First-principles data

We ran PBE on the cobalt nickel germanide Co3NiGe4 (R3) (in the unit cell of Co3NiSi4) and found that its mean distance to the nearest neighbour is 2.326 Å and its mean distance from the Ge site to its 13 nearest neighbours is 2.554 Å.

We ran GW (G₀W₀@PBE) on Al2AsSb (P-4m2) (uniaxial strain ∥ [110]: -2%) and found that its computed band gap is 1.2 eV.

We ran vdW-DF-cx on a 2D form of cesium fluoride CsF and found that its hole mass (harmonic mean over directions) is 1.387 m_e.

We ran PBEsol on the zirconium oxide ZrO2 (Pca2_1) (under biaxial strain of -1.5% in the (001) plane) and found that its lowest optical phonon at the zone centre (negative if imaginary) is 126.5 cm⁻¹, its mean electronic relative permittivity is 5.526 and its long-wavelength refractive index (mean over directions) is 2.351. In experiments on unstrained ZrO2 (phase not stated), the refractive index is 2.13. In experiments on unstrained ZrO2 (tetragonal, P42/nmc), the electronic permittivity is 4.9 (orientation average).

We ran HSE03 on layered Li2MnO3 and found that its computed band gap is 3.9 eV. As measured, it has an optical gap of 2.03 eV (roughly, at an unstated temperature, from the optical absorption edge).

We ran PET-OMat-S (machine-learned potential) on Si2CGe (R3m) (uniaxial strain ∥ [11-20]: +0.75%) and found that its energy relative to the unstrained cell is 0.303 meV/atom and its uniaxial stress, positive in tension is 0.936 GPa.

We ran PBEsol on tausonite (SrTiO3) (at a pressure of 6 GPa) and found that its lattice constant a is 3.857 Å, its density is 5.311 g/cm³, its mean distance to the nearest neighbour is 2.088 Å, its shortest distance from Ti to its first shell of neighbours is 1.928 Å, its longest distance from Ti to its first shell of neighbours is 1.928 Å and its change in volume is -2.985 %. Measurements on SrTiO3 (cubic perovskite, Pm-3m) at ambient pressure find a = 3.9 Å (ceramic, 298 K, powder XRD). Measurements on SrTiO3 (perovskite, Pm-3m) at ambient pressure find a density of 5.12 g/cm³ (from unit-cell volume).

We ran r²SCAN on W3Mn (R-3m) (remark: doubtful) and found that its net moment is 0.4 μB per atom.